DFT results

r2SCAN+rVV10 gives a sheet of CrOCl in Pmmn (3 layers) a mean distance to the nearest neighbour of 2.088 Å, a height between the outermost atoms of 20.47 Å and a mean spacing of the layers of 7.704 Å.
DFT-PBEsol gives Ir substituting for Co (next to 4 Co, 4 Mn and 4 Ni) in MnFeCo3Ni3 in P4mm (16.7% Ir) a lattice constant a of 3.520 Å, a lattice constant c of 6.999 Å, a mean distance from the doped site to its 12 nearest neighbours of 2.513 Å and a change in volume per atom of 2.716 %.
r2SCAN+D4 gives a neutral F monovacancy in RbAsF6 in R-3, rhombohedral (24 atoms per supercell) a net spin moment of the cell of 1 μB and a largest spin moment on one atom of 0.123 μB.
DFT-PBEsol gives a (11-20) slab of CuNi in P-6m2, hexagonal (4.9 Å thick film) (remark: doubtful) a net moment of 0.21 μB per atom.
Measurements on bulk SiO2 (P42/mnm) find an optical gap of 8.75 eV (single crystal, 290 K, optical absorption threshold). DFT-PBEsol predicts that a (0001) slab of low quartz (SiO2) (12.7 Å thick film) has a calculated smallest direct gap of 3.791 eV.
DFT-PBEsol gives Bi incorporated on the Sb sublattice (4-fold site) in B2AlAsSb2 in P3m1, trigonal (substituted fraction x = 1/8) a lattice constant a of 3.809 Å, a lattice constant c of 9.490 Å, a mean distance from the doped site to its 4 nearest neighbours of 2.370 Å and a change in volume per atom of 1.000 %.
Measurements on GeS (Pnma) find a smallest direct gap of 1.59 eV (single crystal, 295 K, photoreflectance). HSE06@PBE predicts that alpha-GeS has a calculated smallest direct gap of 2.015 eV.
DFT (LDA) predicts that Cl incorporated on the Se sublattice (site 2 of 4) in ordered W0.75Mo0.25Se2 in Pmm2, orthorhombic (substituted fraction x = 1/16) has a calculated gap between filled and empty levels of 0.000 eV.